Li₂BaTa₂O₇ [I4/mmm]
functional: MACE-MPA-0+D3(BJ) (machine-learned potential)
heat of formation: -2.98 eV atom⁻¹

VSn₃S₆Se₂ [P2/m], biaxially strained by +1.6% in the (001) plane
functional: PBE+D3(BJ)
unit-cell parameter a: 6.496 Å
lattice parameter b: 3.638 Å
cell parameter along the c axis: 11.25 Å
theoretical density: 4.731 g/cm^3
mean nearest-neighbour distance: 2.534 Å
minimum first-shell coordination distance d_min of V: 2.434 Å

Hg₄TeSe₂S [P-42m]
functional: DFT-r2SCAN
calculated band-gap energy: 0.00 eV

4H-ZnS [P6₃mc]
functional: vdW-DF-C09
remark: without LO-TO splitting
highest Γ-point phonon frequency: 344 cm⁻¹
measured: ZnS (F-43m): highest zone-centre phonon = 277 cm⁻¹ (Raman scattering at room temperature)

K2NiF4-type Rb₂MnF₄, biaxially strained by +0.75% in the (001) plane
functional: DFT (LDA)
largest on-site spin moment: 4.779 Bohr magnetons

In3GaSe3S [P3m1], +1.5% biaxial strain in the (0001) plane
functional: SevenNet-l3i5+D3(BJ) (machine-learned potential)
E_strained − E_unstrained: 3.507 meV atom⁻¹
average in-plane stress (σ_xx + σ_yy)/2 (tensile > 0): 1.310 GPa

Ru₃HgC [Pm-3m]
functional: rev-vdW-DF2
remark: doubtful
net spin moment: 0.00 μB/atom

Li₂CdZnF₆ [R3], +2.4% uniaxial deformation along [11-20]
functional: WC
E_strained − E_unstrained: 1.535 meV atom⁻¹
σ_uniaxial (tensile > 0): 1.896 GPa

Ta₃SnS₆ [P6₃/mcm], biaxially strained by -2% in the (11-20) plane
functional: DFT-PBEsol
lattice strain perpendicular to the (11-20) planes: 0.832 %

CdZn₃SSe₃ [R3m]
functional: PET-OMAD-S+D3(BJ) (machine-learned potential)
mean atomic volume: 22.2 A^3/atom

CdHgS2 [P3m1], +1% uniaxial strain along [0001]
functional: DFT-PBEsol
mean atomic volume: 25.3 A^3/atom

Ga3PSb2 [I-4m2], on the lattice of In3PSb2
functional: DFT-PBE
lowest optical-branch frequency at the BZ center (negative for an imaginary mode): 54.13 cm⁻¹

AgP2BiSe6, sheet, -3% biaxial strain in its plane
functional: HSE06@PBE
remark: doubtful
IP: 6.19 eV

Ga₂AlB₃N₆ [Amm2]
functional: PBE0@PBE
calculated direct gap E_g,dir: 4.931 eV

CaBe3O4 [P-62c]
functional: DFT-PBE
mean atomic volume: 10.0 A^3/atom

SiTiN [Pmn2₁]
functional: PET-OMat-S (machine-learned potential)
remark: without LO-TO splitting
highest Γ-point phonon frequency: 551 cm⁻¹

WMo [Cmme], biaxially strained by -1.6% in the (001) plane
functional: DFT (LDA)
remark: doubtful
E_strained − E_unstrained: 13.26 meV atom⁻¹

In₃AlAs₂P₂ [Amm2]
functional: PBEsol+D3
remark: doubtful: it includes the strain energy of another functional's geometry
heat of formation: -0.25 eV atom⁻¹

NaLuS₂ [R-3m], applied [1-100]–[11-20] shear of +1.2%
functional: PBEsol+D3
remark: doubtful
conduction-band effective mass: 0.45 m0

tetragonal LaVO₄
functional: DFT-PBEsol
mean atomic volume: 14.9 A^3/atom
measured: LaVO4 (P21/c): volume = 13.91 Å³/atom (diffraction)

HfW₄C₅ [P-6m2]
functional: DFT-r2SCAN
D(E) averaged from about 0.2 eV below to about 0.2 eV above E_F: 0.331 states/eV per atom

Ba₂LaAg₅O₆ [C2/m]
functional: DFT-PBEsol
calculated band-gap energy: 0.91 eV

L21 TiCo₂Sn
functional: SevenNet-0 (machine-learned potential)
heat of formation: -0.40 eV atom⁻¹
measured: formation enthalpy = -154 kJ/mol (powder, 298 K, high-temperature direct synthesis calorimetry)

HfO₂ [Pa-3]
functional: MACE-MPA-0 (machine-learned potential)
polycrystalline shear modulus in the Voigt-Reuss-Hill approximation: 104.7 GPa
modulus of elasticity (Hill average): 273.9 GPa
C11: 413.3 GPa
C12: 149.7 GPa
C44: 89.73 GPa
Poisson's ratio ν_H in the Hill approximation: 0.308
measured: HfO2 (P21/c): shear modulus = 109.2 GPa (powder, sonic resonance at room temperature); HfO2 (monoclinic, P21/c): Young's modulus = 240 GPa (298 K); HfO2 (phase not stated): Poisson's ratio = 0.2

ZrWO₅ [I4mm], at p = 10 GPa
functional: MACE-MPA-0 (machine-learned potential)
mean atomic volume: 18.2 A^3/atom

Pt₃IrSi₄ [Pm], biaxially strained by +3% in the (001) plane
functional: MACE-MPA-0 (machine-learned potential)
E_strained − E_unstrained: 21.57 meV atom⁻¹
average in-plane stress (σ_xx + σ_yy)/2 (tensile > 0): 7.072 GPa

NiClBr, 2D sheet
functional: DFT-HSE06
calculated band-gap energy: 3.39 eV

BiSc₂N₃ [Immm]
functional: PET-MAD-S 1.6+D3(BJ) (machine-learned potential)
mean atomic volume: 12.9 A^3/atom

LiCoF₄ [P2₁/c], -2% uniaxial deformation along [100]
functional: DFT-PBE
remark: not the ground state
lowest optical-branch frequency at the BZ center (negative for an imaginary mode): 68.46 cm⁻¹

rutile TiO₂ [P4₂/mnm]
functional: MACE-MPA-0+D3(BJ) (machine-learned potential)
bulk elastic modulus: 208 GPa
measured: bulk modulus = 203 GPa (rutile, isothermal, pressure derivative assumed 4, static compression)

In₃SbS₂Se₄ [Cm], +0.5% uniaxial deformation along [100]
functional: PBE+D3(BJ)
calculated band-gap energy: 0.45 eV

wurtzite CdTe [P6₃mc], biaxially strained by +0.8% in the (0001) plane
functional: DFT-PBEsol
mean atomic volume: 34.2 A^3/atom
measured: unstrained CdTe (F-43m): volume = 34.01 Å³/atom (diffraction)